First-principles data

compound & space group & case & method & remark & result & observed \\
\hline
Mn2AlPt & P4/mmm & - & LDA & not the ground state & volume 12.6 Å³/atom & - \\
Ti3Mo2Al & P4/mmm & - & HSE06 & - & lowest Γ-point phonon frequency excluding acoustic modes (imaginary reported as negative) 74.49 cm⁻¹ & - \\
MgZnO2 & I-42d & - & PBEsol & - & hole effective mass m_h* harmonically averaged over directions 0.974 m₀ & - \\
MgZnSn2P4O16 & C2/m & - & DD-PBE0 & - & computed bandgap energy 6.26 eV & - \\
PdNi6 & R-3m & - & EAM (force field) & - & volume 11.6 Å³/atom & - \\
Ta3WS6 & R3 & under uniaxial strain of +0.8% in the [11-20] direction & r2SCAN & - & volume 17.6 Å³/atom & - \\
Mg2Y6N & Fm-3m & (001) in-plane biaxial strain of -2.4% & r2SCAN & - & calculated density 4.215 g/cm³; avg. NN distance r_NN 2.612 angstrom; smallest first-neighbour distance of yttrium 2.369 angstrom; longest Y–neighbour distance in the first coordination sphere 2.416 angstrom; out-of-plane strain normal to (001) 1.869 % & - \\
HfNb2P & Cmcm & - & PBEsol & - & computed bandgap energy 0.00 eV & - \\
KBe4As2P & C2/m & - & SevenNet-0 (machine-learned potential) & without LO-TO splitting & maximum zone-center phonon frequency (no LO-TO splitting) 536 cm⁻¹ & - \\
Sc4Ag2MgAl & R-3m & +1.5% uniaxial strain along [11-20] & PBEsol & - & N(E) within ~0.2 eV of E_F 1.068 states/eV per atom; strain energy 1.187 meV per atom; uniaxial stress (tension positive) 1.288 GPa & - \\
La2AgGa & Fm-3m & keeping the La2AgSi lattice & r2SCAN+rVV10 & - & N(E) within ~0.2 eV of E_F 0.911 states/eV per atom; avg. Fermi velocity v_F 2.694 10⁵ m/s & - \\
Mg3CdO4 & R-3m & - & r2SCAN & - & cell length a 3.049 angstrom; c 60.90 angstrom; calculated density 5.068 g/cm³; avg. NN distance r_NN 2.141 angstrom & - \\
NiAg2 & C2/m & pressure: 16 GPa & EAM (force field) & - & volume 13.8 Å³/atom & - \\
Am & I4/mmm & - & PBEsol & - & magnetization M 0.00 μB/atom & - \\
LiTi2C & R-3m & - & MS0 & - & magnetization M 0.18 μB/atom & - \\
MnAuSe4 & P2/m & up-up-down spin configuration & TM & - & computed bandgap energy 0.00 eV & - \\
Ru4CuAl3 & P4/mmm & - & PBEsol+DMFT & - & maximum long-time d-shell magnetic moment in the paramagnetic phase 0.197 μB; largest instantaneous d-shell moment m_inst 1.455 μB; m*/m_band 1.248 & - \\
Ag2Zn2AlGaTe6 & P1 & - & r2SCAN & - & volume 30.0 Å³/atom & - \\
Zr3Co2PdAl3 & P-62m & - & r2SCAN & - & formation energy per atom -0.63 eV atom⁻¹ & - \\
Mn4FeNi3 & Pmmm & - & PBEsol & - & magnetization M 2.05 μB/atom & - \\
V3Se4 & P-1 & under uniaxial strain of +0.75% in the [100] direction & r2SCAN & - & magnetization M 0.00 μB/atom & - \\
Ti4AlN3 & P63/mmc & - & MACE-MPA-0 (machine-learned potential) & - & volume 11.3 Å³/atom & volume = 11.33 Å³/atom (diffraction) \\
Co5Al & P4/mmm & - & HSE06 & - & N(E) within ~0.2 eV of E_F 0.372 states/eV per atom; degree of spin polarisation around E_F -39.12 %; largest local spin magnetic moment μ_spin 2.225 μB & - \\
Al2Ga2N3As & P3m1 & -2.4% uniaxial strain along [0001] & LAK & - & N(E) within ~0.2 eV of E_F 0.064 states/eV per atom & - \\